* orthorhombic Rb2PdSSe in Cmc21, orthorhombic: PBEsol elastic Debye temperature 165.9 K
* cubic Ca2SiGeO6 in Fm-3m, cubic: HISS elastic Debye temperature 894.1 K
* orthorhombic Ta2Rh3 in Fdd2, orthorhombic: PBEsol elastic Debye temperature 322.6 K
* tetragonal Zn4Se2STe in I-42m, tetragonal: Stillinger-Weber (force field) elastic Debye temperature 297.4 K
* Mg2SeS in Fmm2: r2SCAN elastic Debye temperature 219.7 K
* monoclinic Rb2K2AuBr2Cl in P2/m, monoclinic: r2SCAN elastic Debye temperature 144.6 K
* tetragonal Li2YLuF8 in I-4, tetragonal: WC elastic Debye temperature 340.9 K
* monoclinic FeBi2HfO6 in P21/c, monoclinic: PBEsol elastic Debye temperature 331.5 K
* monoclinic La2C2N4ClF in Pm, monoclinic: optPBE-vdW elastic Debye temperature 358.9 K
* orthorhombic Mg2LaPd in Cmcm, orthorhombic: HSE06 elastic Debye temperature 255.9 K
* monoclinic Sc5ZrN6 in C2/m, monoclinic: r2SCAN elastic Debye temperature 870.8 K
* monoclinic Cd2Pb2PAs3 in C2, monoclinic: BEEF-vdW elastic Debye temperature 181.4 K
* tetragonal MgYPt2 in P4/mmm, tetragonal: r2SCAN (remark: doubtful: it relaxed to a cell whose proportions differ from the given one's by over 8%) elastic Debye temperature 227.0 K
* tetragonal TiV in P4/nmm, tetragonal: PBEsol elastic Debye temperature 345.1 K; vs observed: TiV (alloy, Im-3m): Debye temperature = 262 K (calorimetric, low-temperature specific heat)
* monoclinic SrNb2O6 in C2/m, monoclinic: MACE-MPA-0 (machine-learned potential) elastic Debye temperature 400.7 K
* orthorhombic La2CoPtGe4 in Amm2, orthorhombic: PBEsol elastic Debye temperature 300.3 K
* rhombohedral CaCd2TeO6 in R3, rhombohedral: PBEsol elastic Debye temperature 419.3 K
* rhombohedral BaPdAgZn in R3m, rhombohedral: PBEsol elastic Debye temperature 197.8 K
* monoclinic Mn8Os2SiGe in C2/m, monoclinic: SevenNet-0 (machine-learned potential) elastic Debye temperature 347.8 K
* tetragonal TiCo4Ni4 in I4/mmm, tetragonal: EAM (force field) elastic Debye temperature 416.4 K
* Pd2Au2Zn in Fmmm: r2SCAN elastic Debye temperature 225.8 K
* rhombohedral CaAu2Al in R-3m, rhombohedral: PBEsol elastic Debye temperature 213.3 K
* In2Ga3AsSb4 in Imm2: PBEsol elastic Debye temperature 231.2 K
* tetragonal AgPtCu10 in I4/mmm, tetragonal: SevenNet-0 (machine-learned potential) elastic Debye temperature 277.3 K
* monoclinic La6SbAs5 in C2/m, monoclinic: PET-OMAD-S (machine-learned potential) elastic Debye temperature 199.9 K
* Mg3S2Te in Cm: PET-MAD-S 1.6 (machine-learned potential) elastic Debye temperature 289.0 K
* Mg2Zn3Se4Te in R3m: PBEsol elastic Debye temperature 228.1 K
* MgZrSb2 in P-3m1: PBEsol elastic Debye temperature 272.6 K
* monoclinic FrRbK2Br3Cl in Pm, monoclinic: r2SCAN elastic Debye temperature 140.8 K
* monoclinic Ca3Bi3As2PSe3 in Cm, monoclinic: r2SCAN elastic Debye temperature 263.0 K
* rhombohedral Ge2HfTiO6 in R3m, rhombohedral: PBEsol elastic Debye temperature 392.5 K
* monoclinic BaSb2P in C2/m, monoclinic: PET-OMAD-S (machine-learned potential) elastic Debye temperature 184.4 K